Computed values

According to PBEsol, tetragonal AlLaZnIn<sub>2</sub> [I4mm, #107] (remark: without LO-TO splitting) has a top zone-centre optical mode of 342 cm^-1.
According to r²SCAN, Co2FeAl [Fm-3m] (-2.4% uniaxial strain along [001]) (remark: without LO-TO splitting) has a top zone-centre optical mode of 373 cm^-1.
According to HSE06, tetragonal AgZr<sub>3</sub> [I4/mmm, #139] (at the lattice parameters of MgZr<sub>3</sub>) (remark: without LO-TO splitting) has a top zone-centre optical mode of 174 cm^-1.
At the HSEsol level, VCo [Pm-3m] (remark: without LO-TO splitting) shows a top zone-centre optical mode of 263 cm^-1.
At the LDA level, trigonal ordered In<sub>0.5</sub>Al<sub>1.5</sub>NAs [P3m1, #156] (remark: without LO-TO splitting) shows a top zone-centre optical mode of 677 cm^-1.
At the r²SCAN level, chalcopyrite CuBS<sub>2</sub> (uniaxial strain ∥ [110]: -1%) (remark: without LO-TO splitting) shows a top zone-centre optical mode of 660 cm^-1.
According to vdW-DF2, rhombohedral NaIrSSe [R3m, #160] (remark: without LO-TO splitting) has a top zone-centre optical mode of 333 cm^-1.
According to HSE06, orthorhombic Sr<sub>2</sub>Bi<sub>2</sub>O<sub>7</sub> [Imma, #74] (uniaxial strain ∥ [001]: -2.4%) (remark: without LO-TO splitting) has a top zone-centre optical mode of 713 cm^-1.
According to PET-OMAD-S (machine-learned potential), TiSi2-type RuAl<sub>2</sub> (P = 8 GPa) (remark: without LO-TO splitting) has a top zone-centre optical mode of 488 cm^-1.
At the PET-OMat-S (machine-learned potential) level, cubic FeGaSi [F-43m, #216] (at the lattice parameters of FeGaGe) (remark: without LO-TO splitting) shows a top zone-centre optical mode of 240 cm^-1.
At the HSE06+D3(BJ) level, monoclinic Hf<sub>2</sub>GeS<sub>4</sub>Se<sub>2</sub> [Cm, #8] (at the lattice parameters of Hf<sub>2</sub>ZrS<sub>4</sub>Se<sub>2</sub>) (remark: without LO-TO splitting) shows a top zone-centre optical mode of 364 cm^-1.
According to PBEsol, MgGeO<sub>3</sub> ilmenite (-3% equibiaxial strain in (10-10)) (remark: without LO-TO splitting) has a top zone-centre optical mode of 734 cm^-1. As measured, unstrained MgGeO3 (R-3) has a highest zone-centre phonon of 722 cm⁻¹ (powder, Raman and infrared spectroscopy).
According to HSE06, K2NiF4-type Rb<sub>2</sub>MnF<sub>4</sub> (remark: not the ground state; without LO-TO splitting) has a top zone-centre optical mode of 358 cm^-1.
At the PBEsol level, rhombohedral TlHF<sub>2</sub> [R-3m, #166] (remark: without LO-TO splitting) shows a top zone-centre optical mode of 1448 cm^-1.
At the r²SCAN level, orthorhombic ordered Ta<sub>0.5</sub>Nb<sub>0.5</sub>Bi [Pmm2, #25] (+1% equibiaxial strain in (010)) (remark: without LO-TO splitting) shows a top zone-centre optical mode of 204 cm^-1.
At the PBEsol level, MoSi2-type Zr<sub>2</sub>Pd (shear strain of +1.5% between the [110] and [001] directions) (remark: without LO-TO splitting) shows a top zone-centre optical mode of 229 cm^-1.
According to PBEsol, Rb2BaThS4 [P2/m] (remark: without LO-TO splitting) has a top zone-centre optical mode of 277 cm^-1.
At the PBEsol level, tetragonal MgAlIn<sub>2</sub> [I-4m2, #119] (remark: without LO-TO splitting) shows a top zone-centre optical mode of 196 cm^-1.
At the PBEsol level, rhombohedral K<sub>2</sub>InBiCl<sub>6</sub> [R3, #146] (remark: without LO-TO splitting) shows a top zone-centre optical mode of 237 cm^-1.
According to PBEsol, cubic antiperovskite Sr<sub>3</sub>SnO ((001)-plane biaxial strain: +2.4%, cell clamped out of plane) (remark: without LO-TO splitting) has a top zone-centre optical mode of 247 cm^-1.
At the LDA level, orthorhombic ordered In<sub>0.25</sub>Ga<sub>0.75</sub>P<sub>0.25</sub>Sb<sub>0.5</sub>As<sub>0.25</sub> [Pmm2, #25] (uniaxial strain ∥ [001]: -2%) (remark: without LO-TO splitting) shows a top zone-centre optical mode of 318 cm^-1.
At the GFN1-xTB (tight binding) level, Ga4PAs2Sb [Amm2] (remark: without LO-TO splitting) shows a top zone-centre optical mode of 283 cm^-1.
According to PBEsol, tetragonal Cd<sub>4</sub>SnS<sub>5</sub> [I4/mmm, #139] (remark: without LO-TO splitting) has a top zone-centre optical mode of 264 cm^-1.
According to rVV10, Pt2Se3Te [P3m1] (remark: without LO-TO splitting) has a top zone-centre optical mode of 200 cm^-1.
According to BEEF-vdW, NaMgSb [F-43m] (remark: without LO-TO splitting) has a top zone-centre optical mode of 193 cm^-1.
At the HSE06 level, D03 Fe<sub>3</sub>Ga [Fm-3m, #225] (P = 2 GPa) (remark: without LO-TO splitting) shows a top zone-centre optical mode of 272 cm^-1.
At the SOGGA11 level, chalcopyrite CuBSe<sub>2</sub> [I-42d, #122] (remark: without LO-TO splitting) shows a top zone-centre optical mode of 592 cm^-1.
According to r²SCAN, orthorhombic TiIrSi [Pnma, #62] (remark: without LO-TO splitting) has a top zone-centre optical mode of 459 cm^-1.
According to SevenNet-l3i5 (machine-learned potential), tetragonal LuFe<sub>2</sub>Si<sub>2</sub> [I4/mmm, #139] (remark: without LO-TO splitting) has a top zone-centre optical mode of 407 cm^-1.
According to PBEsol, Rb2HgSe [Fm-3m] (remark: without LO-TO splitting) has a top zone-centre optical mode of 88 cm^-1.
According to LDA, trigonal Bi<sub>2</sub>STeCl<sub>2</sub> [P3m1, #156] (uniaxial strain ∥ [0001]: -1%) (remark: without LO-TO splitting) has a top zone-centre optical mode of 254 cm^-1.
At the GFN1-xTB (tight binding) level, tetradymite-type Bi<sub>2</sub>Se<sub>2</sub>Te (+1.5% equibiaxial strain in (0001)) (remark: without LO-TO splitting) shows a top zone-centre optical mode of 202 cm^-1. Experiment gives unstrained Bi2Se2Te (rhombohedral tetradymite-type, R-3m) a highest zone-centre phonon of 159 cm⁻¹ (300 K, polarised micro-Raman).